Simulation summary

Within DFT-r2SCAN, a neutral missing arsenic atom (site 3 of 4) in monoclinic In5PAs4 (space group Cm, No. 8) (cell size N_atoms = 30) is found to have a mean outward shift of the defect site's first shell of neighbours of -0.309 Å and a largest shift of a host atom of 0.419 Å.
hcp Cu was studied in SevenNet-l3i5 (machine-learned potential), where its volume equals 11.8 Å³ per atom. Experimentally, Cu (Fm-3m) has a volume of 11.81 Å³/atom (diffraction).
The (010) surface of Bi2Sb2SeTe5 (space group Cm) (6.4 Å film) was studied in DFT-PBEsol, where its electron affinity equals 4.43 eV.
Within PBE0@PBE, cubic BAs (110) (film thickness 10.1 Å) is found to have a calculated smallest direct gap of 3.119 eV. In experiments on bulk BAs (zinc blende, F-43m), the smallest direct gap is 4.12 eV (300 K, spectroscopic ellipsometry).
Within DFT-HSE06, triclinic TiV2MoO8 (space group P-1, No. 2) is found to have a net magnetic moment of 0.33 μB per atom.
Within DFT-PBE, rock-salt AgCl (space group Fm-3m) is found to have a bulk modulus of 42 GPa. Experiment gives it a bulk modulus of 44.04 GPa (face centered cubic).
Within EAM (force field), the (010) surface of Co4Pd (space group Immm) (5.3 Å film) is found to have a surface energy of 1.97 J/m².
tetragonal Si3Ge (space group P-4m2, No. 115) was studied in HSE06@PBE, where its calculated band gap equals 0.89 eV.
A chlorine-for-sulfur substitution (site 3 of 4) in monoclinic W2NbS4Se2 (space group Cm, No. 8) (8.33% Cl doping) was studied in PBE+D3(BJ), where its lattice constant a equals 12.33 Å, its lattice constant b equals 3.256 Å, its lattice constant c equals 9.611 Å, its mean distance from the doped site to its 3 nearest neighbours equals 2.500 Å and its change in volume per atom equals 0.366 %.
tetragonal Co2HfSi2 (100) (space group I4/mmm, No. 139) (film thickness 3.7 Å) was studied in WC, where its density of states within about 0.2 eV of the Fermi level equals 0.873 states/eV per atom.
A neutral missing beryllium atom in cubic Be4TiV (space group F-43m, No. 216) (cell size N_atoms = 24) was studied in DFT-PBEsol, where its density of states within about 0.4 eV of the Fermi level equals 0.671 states/eV per atom, its spin polarisation near the Fermi level equals -24.28 %, its net spin moment of the cell equals 8.997 μB and its largest spin moment on one atom equals 1.450 μB.
Within rev-vdW-DF2, θ-TaN (11-20) (space group P-6m2, No. 187) (film thickness 7.3 Å) is found to have a work function of 4.65 eV. In the lab, TaN (phase not stated) shows a work function of 4.3 eV (film, approximate, gate metal).
An arsenic-for-germanium substitution (site 3 of 3) in rhombohedral Ge3Si13 (space group R3m, No. 160) (sublattice concentration 1/6) was studied in DFT-PBEsol, where its calculated gap between filled and empty levels equals 0.000 eV.
Within PBE+D3(BJ), neutral interstitial tellurium in monoclinic Hf2SSeTe2 (space group Cm, No. 8) (pure-element reservoirs, 36-atom supercell) is found to have a formation energy of 2.03 eV.
Within MS2, zinc-blende GaAs (110) (space group F-43m, No. 216) (film thickness 22.4 Å) (remark: doubtful: it includes the strain energy of another functional's geometry) is found to have a surface energy of 0.71 J/m². Experimentally, the (110) surface of GaAs (F-43m) has a surface energy of 0.86 J/m² (zinc-blende, (110) face).
Within DFT-PBE, a neutral missing aluminum atom (next to 3 As and 1 P) in trigonal Al3PAs2 (space group P3m1, No. 156) (cell size N_atoms = 24) is found to have a mean outward shift of the defect site's first shell of neighbours of -0.076 Å and a largest shift of a host atom of 0.093 Å.